Computed values

Crystal & Symmetry & Case & Functional & Remark & Result & lab value \\
\hline
beta-silicon carbide & - & +3% uniaxial strain parallel to [110] & GFN1-xTB (tight binding) & - & volume 11 Å³/atom & unstrained SiC (F-43m): volume = 10.35 Å³/atom (diffraction) \\
CaCl2-type calcium bromide & Pnnm & (100) biaxial strain, ε = -1.2% & DFT-PBEsol & - & lattice constant a 6.596 Å; lattice constant b 6.768 Å; lattice constant c 4.253 Å; density 3.497 g/cm³; mean distance to the nearest neighbour 2.861 Å; shortest distance from Ca to its first shell of neighbours 2.861 Å & CaBr2 (Pnnm): a = 6.584, b = 6.871, c = 4.342 Å (diffraction, on the paper's own axes); unstrained CaBr2 (Pnnm): density = 3.35 g/cm³ (298 K) \\
lanthanum copper oxyselenide & P4/nmm & +2% uniaxial strain parallel to [100] & MACE-MPA-0+D3(BJ) (machine-learned potential) & - & volume 18 Å³/atom & unstrained LaCuOSe (P4/nmm): volume = 18.19 Å³/atom (diffraction) \\
Ge4SSe3 & P4/mmm & - & DFT-PBEsol & - & volume 21 Å³/atom & - \\
Fe4CoNi & Pm & +6.75% [100]/[010] shear strain & PET-OMat-S (machine-learned potential) & - & energy relative to the unstrained cell 10.39 meV/atom; shear stress 4.266 GPa & - \\
FePtNi6 & P4/mmm & (110) biaxial strain, ε = -1% & DFT-PBEsol & - & volume 11 Å³/atom & - \\
Ge5Se2Te3 & R-3m & - & DFT (r2SCAN) & doubtful: the gap is so narrow that the bands may be inverted & hole mass (harmonic mean over directions) 0.019 m_e & - \\
Ca4Cr7O16 & Fmm2 & - & PBE+U & - & volume 17 Å³/atom & - \\
ScBN2 & C2/m & - & rVV10 & - & mean distance from the Sc site to its 3 nearest neighbours 2.252 Å & - \\
MnCo3 & Pm-3m & fixed MnZn3 cell & LDA (VWN) & - & density of states within about 0.2 eV of the Fermi level 1.847 states/eV per atom; mean Fermi velocity 2.144 10⁵ m/s; spin polarisation near the Fermi level -45.42 %; largest spin moment on one atom 3.076 μB & unstrained Co0.75Mn0.25 (alloy, Fm-3m): ordered moment = 0.6 μB (for Co, average moment) \\
YScAlN3 & P3m1 & - & AM05 & - & computed band gap 0.2 eV & - \\
epsilon-AuSn2 & - & (001) biaxial strain, ε = +1.5% & DFT-PBE & - & volume 26 Å³/atom & unstrained AuSn2 (Pbca): volume = 23.88 Å³/atom (diffraction) \\